Computed values

BEEF-vdW run on intermetallic LaSn (space group Pm-3m) finished: E_form = -0.65 eV/atom
mBEEF run on intermetallic MgSc2Ir (space group P4/mmm) finished: density of states within about 0.2 eV of the Fermi energy = 0.543 states/eV per atom, mean magnitude of the group velocity on the Fermi surface = 4.211 10⁵ m/s
HLE17 run on intermetallic Ru2RhCo4Ni (space group P4/mmm) finished: density of states within about 0.2 eV of the Fermi energy = 0.898 states/eV per atom, degree of spin polarisation around EF = -65.13 %, largest atomic spin magnetic moment = 1.866 μB
HSE06 run on Pt2Ge2TeSe (space group P21) finished: calculated bandgap energy = 0.56 eV
SCAN+rVV10 run on Pt2AgCu2 (space group I4mm) (remark: doubtful: it includes the strain energy of another functional's geometry) finished: E_form = -0.02 eV/atom
LDA run on intermetallic RbZnBi (space group P4/nmm), keeping the KZnBi lattice finished: calculated bandgap energy = 0.00 eV
PET-OMat-S (machine-learned potential) run on CaSr2B2Se6 (space group C2/m) finished: lowest optical-branch frequency at the BZ center (negative for an imaginary mode) = -51.51 cm-1
LDA run on vanadium cobalt silicide (VCoSi) (space group R-3m) finished: mean atomic volume = 12.9 A^3/atom [measured: VCoSi (Pnma): volume 12.23 Å³/atom (293 K, diffraction)]
r2SCAN run on Al4InAs4Sb (space group I-4m2) finished: calculated bandgap energy = 1.33 eV
optB86b-vdW run on intermetallic Hf2MnAu9 (space group P4/mmm), keeping the Nb2MnAu9 lattice finished: density of states within about 0.4 eV of the Fermi energy = 0.856 states/eV per atom, degree of spin polarisation around EF = -19.87 %, largest atomic spin magnetic moment = 4.019 μB
HSE06+D3 run on Al6Se5S (space group P3m1), at 0.5 GPa finished: mean atomic volume = 24.1 A^3/atom
HSE06 run on P2O3 (space group Cmc21) (remark: doubtful: it relaxed to a cell whose proportions differ from the given one's by over 8%) finished: calculated bandgap energy = 5.57 eV
HSE06 run on ZrTe (space group Fm-3m) finished: density of states within about 0.2 eV of the Fermi energy = 0.768 states/eV per atom, mean magnitude of the group velocity on the Fermi surface = 7.865 10⁵ m/s, structural energy difference relative to the P-6m2 form = 506.5 meV atom⁻¹
PBEsol run on ThCr2Si2-type BaRh2As2 (space group I4/mmm), +2% uniaxial strain along [001] finished: mean atomic volume = 20.9 A^3/atom
PET-OMat-S (machine-learned potential) run on In3ZnMg2Sr2Si4 (space group Cm) finished: shear modulus (VRH average) = 18.06 GPa, E_Hill = 47.92 GPa, Poisson's ratio (Hill) = 0.327, longitudinal wave velocity of the polycrystalline aggregate = 3.944 km/s, aggregate shear-wave velocity VS = 2.002 km/s, elastic Debye temperature θD = 235.2 K
HSE06 run on intermetallic HfTa2W8 (space group C2/m) finished: mean atomic volume = 16.5 A^3/atom
PBEsol run on cesium palladium sulfide (Cs2PdS2) (space group Cmc21), under biaxial strain of -1.2% in the (100) plane finished: mean atomic volume = 28.3 A^3/atom
r2SCAN run on Al4N3P (space group Cm) finished: mean atomic volume = 12.6 A^3/atom
HSEsol+SOC run on intermetallic Nb2Mn (space group I4/mmm) finished: calculated bandgap energy = 0.00 eV
PBEsol run on intermetallic Pt2Ni3TiAl6 (space group Amm2), [100] axis strained uniaxially by +1.5% (remark: doubtful: the average over energy may be far from the value at the Fermi level itself, and can even change the other way) finished: density of states within about 0.4 eV of the Fermi energy = 0.473 states/eV per atom
r2SCAN run on Sn3Pb3S4Se2 (space group P3m1) finished: E_form = -0.55 eV/atom
HSE12 run on strontium copper zinc antimonide (Sr2CuZn2Sb3) (space group P63/mmc), 2 GPa finished: calculated minimum direct band gap = 0.373 eV
r2SCAN run on Mg4Pb6Se4TeS5 (space group Pm) finished: mh* (harmonic average over directions) = 0.236 m₀
SevenNet-l3i5 (machine-learned potential) run on intermetallic NbPd2 (space group Immm), 6 GPa finished: mean atomic volume = 15.6 A^3/atom
PBEsol run on zirconium titanium tin selenide (ZrTiSn2Se2) (space group P4mm) finished: lowest optical-branch frequency at the BZ center (negative for an imaginary mode) = 70.96 cm-1
PBEsol run on IrPtGeSi (space group Pm), under biaxial strain of +0.75% in the (010) plane finished: density of states within about 0.2 eV of the Fermi energy = 0.169 states/eV per atom, energy difference ΔE with respect to the unstrained lattice = 1.578 meV atom⁻¹, mean biaxial stress (tension positive) = 2.240 GPa
GAM run on Pt2NbSe3Te3 (space group Cm), 4 GPa finished: calculated bandgap energy = 0.00 eV
LDA (VWN) run on copper(II) chloride (CuCl2) (space group P21/c) finished: total magnetic moment per atom = 0.00 μ_B/atom
SCAN+rVV10 run on Ti2AuAl (space group I4/mmm) finished: mean atomic volume = 15.8 A^3/atom
TM run on intermetallic LaFe4Al8 (space group I4/mmm), -2.25% (001) biaxial strain, out-of-plane dimension fixed finished: total magnetic moment per atom = 0.44 μ_B/atom
AM05 run on Mn2Ga3 (space group P4/m), spins ferromagnetic (remark: doubtful: it includes the strain energy of another functional's geometry) finished: E_form = -0.12 eV/atom
SCAN run on gold silver antimonide (Au2AgSb) (space group P4/mmm) finished: calculated bandgap energy = 0.00 eV